Benchmark for PX-phase PbTiO3

### Volume
| source | value | notes |
|---|---|---|
| optB88-vdW | 15.07 Å³/atom | calculated |
| PBE+U | 15.58 Å³/atom | calculated |
| DFT-PBEsol | 14.47 Å³/atom | calculated |
| DFT (r2SCAN) | 14.71 Å³/atom | calculated |
| SevenNet-0 (machine-learned potential) | 15.38 Å³/atom | calculated |
| r2SCAN+rVV10 | 14.42 Å³/atom | calculated |
| r2SCAN+U | 14.77 Å³/atom | calculated |
| PET-OMAD-S (machine-learned potential) | 14.56 Å³/atom | calculated |
| DFT (LDA) | 13.91 Å³/atom | calculated |
| SevenNet-l3i5 (machine-learned potential) | 15.37 Å³/atom | calculated |
| hybrid DFT (HSE06) | 14.79 Å³/atom | calculated |
| CHGNet 0.3.0 (machine-learned potential) | 15.43 Å³/atom | calculated |
| DFT-PBE | 15.29 Å³/atom | calculated |
| MACE-MPA-0 (machine-learned potential) | 15.41 Å³/atom | calculated |
| lab | 14.65 Å³/atom | 293 K, diffraction |

### Lattice constant a
| source | value | notes |
|---|---|---|
| DFT (r2SCAN) | 12.47 Å | calculated |
| DFT-PBE | 12.69 Å | calculated |
| DFT-PBEsol | 12.38 Å | calculated |
| lab | 12.385 Å | 293 K, synchrotron powder diffraction |

### Lattice constant c
| source | value | notes |
|---|---|---|
| DFT-PBE | 3.797 Å | calculated |
| DFT-PBEsol | 3.771 Å | calculated |
| DFT (r2SCAN) | 3.79 Å | calculated |
| lab | 3.82 Å | 293 K, synchrotron powder diffraction |